Computed values

ZrTaC2 [R-3m]
functional: r2SCAN
mean ε2 of the transitions between bands from 800 to 2500 nm: 14.2
mean absorption of a small sphere in water from 700 to 1350 nm: 12.4 μm² per μm³
mean absorption of a small sphere in water from 400 to 700 nm: 14.6 μm² per μm³

Sc2AsSe [R-3m]
functional: r2SCAN with the coupling to phonons
Sommerfeld coefficient γ in r2SCAN: 5.08 mJ/(mol K²)

cubic LiBC4N4 [P-43m, #215]
functional: at 0 K, r2SCAN+rVV10
largest clamped Pockels coefficient r: 1.32 pm/V
largest clamped n³r: 4.2 pm/V
clamped n³r over the permittivity along the field in the best direction: 1.52 pm/V

Ba2PrSbO6 [R-3]
functional: r2SCANh
static permittivity: 21.5
experimental value: Ba2PrSbO6 (Fm-3m): static permittivity 14.21 (at 1 MHz)

tetragonal AgCd2GaTe4 [I-42m, #121], temperature: 900, bands: hse06, carriers: holes, doping: 19
functional: strained cells' stresses (r2SCAN+rVV10)
longitudinal modulus, as AMSET was given it: 66 GPa

Ba2PdGe3 [Fmmm]
functional: r2SCAN
bulk modulus: 55 GPa

orthorhombic LiCa3Ni [Pnma, #62]
functional: r2SCAN
net moment: 0.00 μB per atom

Y5TeSe4 [C2/m]
functional: r2SCAN+rVV10
energy of formation: -1.93 eV per atom

monoclinic Sb2S3 [P21/c, #14], start: r²SCAN
functional: G₀W₀@r2SCAN
least direct gap by G0W0 from r2SCAN: 2.49 eV
excess of the least direct gap over the band gap by G0W0 from r2SCAN: 0.02 eV
experimental value: Sb2S3 (Pnma): smallest direct gap 1.72 eV (single crystal, optical absorption)

Ca6RuO8 [Fm-3m]
functional: HSE06
calculated least direct gap: 2.15 eV

anti-CdI2-type Ti2O [P-3m1]
functional: PBEsol with the coupling to phonons
Sommerfeld coefficient γ: 3.05 mJ/(mol K²)

tetragonal Ba3Sc2F12 [P4/mbm, #127], gap: HSE06, wavelength: 589, thickness: 500
functional: r2SCAN with independent particles and HSE06's gap, at long wavelengths
long-wave refractive index by independent particles: 1.546
long-wave birefringence by independent particles: 0.007

huntite-type LaFe3(BO3)4
functional: Boltzmann equation in r2SCAN+U
share of the lattice thermal conductivity that is tunnelling between modes at 300 K by the Boltzmann equation in r2SCAN+U: 13.07 %
mean width of the phonons, as a share of their frequency, in r2SCAN+U at 300 K: 2.0 %

trigonal LiGeSbTe3 [P3m1, #156]
functional: r2SCAN+rVV10
energy of formation: -0.34 eV per atom

B20 NiSi [P213, #198]
functional: r2SCAN
resistivity at 300 K of a square wire 8 nm wide in r2SCAN, with any correction for spin-orbit coupling: 60.9 μΩ cm
Drude lifetime of the electrons at 300 K: 16.5 fs
phonon-limited resistivity at 77 K by Ziman's formula in r2SCAN, with any correction for spin-orbit coupling: 5.26 μΩ cm
plasma energy in r2SCAN: 2.89 eV
rise of the phonon-limited resistivity with temperature at 300 K in r2SCAN, with any correction for spin-orbit coupling: 0.372 % per K
ratio of the highest to the lowest resistivity by direction in r2SCAN, with any correction for spin-orbit coupling: 1.00
experimental value: NiSi (Pnma): plasma energy 3.8 eV (Drude fit to optical constants)

tetragonal Nb5Mo [P4/mmm, #123]
functional: r2SCAN+rVV10
volume: 17.4 Å³ per atom